anatase (TiO₂), at 7.5 GPa
functional: GW (G0W0 from PBE)
calculated Eg^dir: 4.006 eV
measured: TiO2 (anatase, I41/amd) at ambient pressure: smallest direct gap 3.5 eV

defect chalcopyrite ZnGa₂Te₄
functional: HSE06@PBE
calculated Eg^dir: 1.862 eV
measured: band gap 1.35 eV (defect chalcopyrite, 298 K)

GaAl₂P₃ [P3m1, trigonal]
functional: DFT-PBEsol
calculated Eg^dir: 2.023 eV

zinc blende BP [F-43m, cubic], -1.2% biaxial strain in the (001) plane
functional: DFT (LDA)
calculated Eg^dir: 3.332 eV
measured: BP (F-43m): smallest direct gap 4.25 eV (film, photo- and electroreflectance)